GeBiTe2 (P2/m)
functional: DFT-PBE
remark: doubtful: it includes the strain energy of another functional's geometry
ΔE$_f$: 0.0 eV per atom

hexagonal chromium niobium carbide (CrNbC$_2$) (P$\bar{6}$m2)
functional: DFT-PBEsol
remark: doubtful: it includes the strain energy of another functional's geometry
ΔE$_f$: -0.1 eV per atom

trigonal C$_3$Mo$_3$N$_3$Ta$_2$W (P31m)
functional: PET-OMat-S (machine-learned potential)
ΔE$_f$: -0.3 eV per atom

orthorhombic Rh$_2$CoCu$_3$Ni$_2$ intermetallic (Fmm2)
functional: DFT-PBE
ΔE$_f$: 0.1 eV per atom

hexagonal rhenium nitride (Re$_2$N) (P6$_3$/mmc)
functional: DFT-PBE
remark: doubtful: it includes the strain energy of another functional's geometry
ΔE$_f$: 0.0 eV per atom
expt.: Re2N (phase not stated): formation enthalpy = 4.1 kJ/mol (298 K)

monoclinic Bi$_2$P$_2$STe$_2$ (P2/m)
functional: DFT-PBEsol
ΔE$_f$: 0.1 eV per atom

rhombohedral NaSbTe$_2$ (R$\bar{3}$m)
functional: PET-OMat-S+D3(BJ) (machine-learned potential)
ΔE$_f$: -0.5 eV per atom

rhombohedral GeSb$_2$Te$_4$ (R3m), atomically thin sheet, 1 layer
functional: vdW-DF2
remark: doubtful: it includes the strain energy of another functional's geometry
ΔE$_f$: 0.0 eV per atom

Fe3CoB4 (Pmn21)
functional: MACE-MPA-0 (machine-learned potential)
ΔE$_f$: -0.4 eV per atom

tetragonal lithium magnesium zirconium oxide (Li$_2$MgZrO$_4$) (I$\bar{4}$m2)
functional: DFT-PBEsol
ΔE$_f$: -2.8 eV per atom

orthorhombic zinc bismuth oxide (ZnBi$_2$O$_6$) (Pmn2$_1$)
functional: MACE-MPA-0+D3(BJ) (machine-learned potential)
ΔE$_f$: -1.1 eV per atom

Pt2Co2Ga3Al3 (Pm)
functional: DFT (r2SCAN)
remark: doubtful: it includes the strain energy of another functional's geometry
ΔE$_f$: -0.6 eV per atom

monoclinic As$_3$GaIn$_5$P$_3$ (Pm)
functional: MACE-MPA-0+D3(BJ) (machine-learned potential)
ΔE$_f$: -0.2 eV per atom

monoclinic ordered Hf$_{0.5}$Ti$_{0.5}$Si$_2$ (P2$_1$/m)
functional: PET-MAD-S 1.6 (machine-learned potential)
ΔE$_f$: -0.5 eV per atom

rhombohedral ordered SnS$_{1.5}$Se$_{0.5}$ (R$\bar{3}$m)
functional: DFT-PBEsol
ΔE$_f$: -0.4 eV per atom

rhombohedral AlB$_2$Ga$_2$P$_5$ (R3m)
functional: PET-OMat-S (machine-learned potential)
ΔE$_f$: -0.2 eV per atom

tetragonal niobium tungsten chromium phosphide (NbW$_2$CrP$_2$) (P4mm)
functional: DFT (r2SCAN)
remark: doubtful: it includes the strain energy of another functional's geometry
ΔE$_f$: -0.2 eV per atom

hexagonal calcium copper phosphide (CaCuP) (P6$_3$/mmc)
functional: DFT (LDA)
remark: doubtful: it includes the strain energy of another functional's geometry
ΔE$_f$: -0.9 eV per atom

rock-salt LaSb
functional: DFT-PBE
remark: doubtful: it includes the strain energy of another functional's geometry
ΔE$_f$: -1.3 eV per atom
expt.: formation enthalpy = -261.1 kJ/mol (300 K, direct-reaction isoperibol calorimetry)

orthorhombic Ge$_2$PbSn$_3$ (Imm2)
functional: DFT-PBEsol
ΔE$_f$: 0.1 eV per atom

trigonal Cu$_3$Zr$_2$Zn intermetallic (P$\bar{3}$m1)
functional: DFT (LDA)
remark: doubtful: it includes the strain energy of another functional's geometry
ΔE$_f$: -0.2 eV per atom

monoclinic NbO$_5$Sb (Cc)
functional: MACE-MPA-0 (machine-learned potential)
ΔE$_f$: -2.1 eV per atom

GaIn3O6 (R3)
functional: DFT-PBEsol
ΔE$_f$: -1.7 eV per atom

cubic lanthanum lutetium boride (LaLuB$_{12}$) (Fm$\bar{3}$m)
functional: DFT (r2SCAN)
ΔE$_f$: -0.5 eV per atom

naquite (FeSi)
functional: AM05
remark: doubtful: it includes the strain energy of another functional's geometry
ΔE$_f$: -0.7 eV per atom
expt.: formation enthalpy = -0.416 eV/atom (298 K)

trigonal AuGe$_2$SbTe$_5$ (P3m1)
functional: PET-OMat-S (machine-learned potential)
ΔE$_f$: -0.1 eV per atom

HfZrSn4S8Se4 (Cm)
functional: rev-vdW-DF2
remark: doubtful: it includes the strain energy of another functional's geometry
ΔE$_f$: -0.8 eV per atom

Ga4P2SbAs (I-4)
functional: SevenNet-l3i5 (machine-learned potential)
ΔE$_f$: -0.3 eV per atom

orthorhombic Na$_2$O$_3$Si (Cmc2$_1$)
functional: DFT (LDA)
remark: doubtful: it includes the strain energy of another functional's geometry
ΔE$_f$: -2.6 eV per atom
expt.: formation enthalpy = -1561.4 kJ/mol (single crystal, 298.15 K, solution calorimetry)

monoclinic iridium zinc aluminum boride (Ir$_4$ZnAlB$_4$) (C2/m)
functional: DFT-PBEsol
ΔE$_f$: -0.4 eV per atom

HfSiC2 (P3m1)
functional: DFT-PBE
ΔE$_f$: -0.1 eV per atom

CdP$_2$Sn chalcopyrite
functional: DFT (r2SCAN)
ΔE$_f$: -0.2 eV per atom
expt.: formation enthalpy = -0.233 eV/atom